Sn2TiSe4Te2 (C2/m, No. 12), under an applied pressure of 6 GPa by HSE06+D3(BJ) -> V/N 22.6 Å³ per atom
La5YAu4Ga2 (I4mm, No. 107) by HSEsol -> V/N 25.5 Å³ per atom
β1-Cu3Al (Fm-3m), +2% biaxial strain in the (111) plane by PBEsol+D3(BJ) -> V/N 11.9 Å³ per atom
HfPtPdCu (I-4m2), +2.4% biaxial strain in the (001) plane by MACE-MPA-0 (machine-learned potential) -> V/N 15.9 Å³ per atom
CsLi2AsBr6 (R-3, No. 148) by LDA -> V/N 31.2 Å³ per atom
AuCuAl (Ama2, No. 40) by GAM -> V/N 15.0 Å³ per atom
ordered CdS0.25Se0.5Te0.25 (P-4m2, No. 115) by HSE06 -> V/N 29.5 Å³ per atom
Rb3TlCl4 (I4/mmm, No. 139) by PET-OMat-S+D3(BJ) (machine-learned potential) -> V/N 35.0 Å³ per atom
Ag4PbSiS6 (Cm) by PBEsol -> V/N 22.5 Å³ per atom
SrNiSi (P4/nmm, No. 129) by r2SCAN -> V/N 23.5 Å³ per atom
L1₂-ordered Pt3Ag, [001] axis strained uniaxially by +1.6% by HSEsol -> V/N 15.2 Å³ per atom [experimental value: unstrained Pt3Ag (Pm-3m): volume = 14.83 Å³/atom (diffraction)]
ordered Ta0.5Nb0.5Ga (Pm, No. 6) by r2SCAN+SOC -> V/N 16.3 Å³ per atom
AlSiP (R3m, No. 160) by SCAN+rVV10 -> V/N 20.3 Å³ per atom
Pb2TiNbO6 (P4/mmm, No. 123), (001)-plane biaxial strain: +1% by SCAN+rVV10 -> V/N 12.9 Å³ per atom
Mo4SnPb3O16 (R3, No. 146) by r2SCAN -> V/N 16.4 Å³ per atom
Rh2CuAl (P4/mmm, No. 123) by PBEsol -> V/N 12.8 Å³ per atom
CdHgS2 (I-42d), +1.5% biaxial strain in the (100) plane by optB88-vdW -> V/N 26.6 Å³ per atom
AlAu (P-3m1), 4 + 4 superlattice by r2SCAN -> V/N 16.8 Å³ per atom
Ti3Bi (Pm-3n, No. 223) by PBEsol -> V/N 17.9 Å³ per atom
Hf2OS (P6_3/mmc, No. 194) by WC -> V/N 14.0 Å³ per atom
LaW2Si2C (P4/mmm) by PET-OMAD-S (machine-learned potential) -> V/N 16.1 Å³ per atom
ordered Na0.5Li0.5NiO2 (P-1, No. 2) by BEEF-vdW -> V/N 9.7 Å³ per atom
CaAlGa3O7 (P1, No. 1), [010] axis strained uniaxially by +2% by HSE06 -> V/N 13.4 Å³ per atom
MgHN (Ama2) by revTPSS -> V/N 9.7 Å³ per atom [experimental value: MgHN (P6/m): volume = 11.87 Å³/atom (300 K, diffraction)]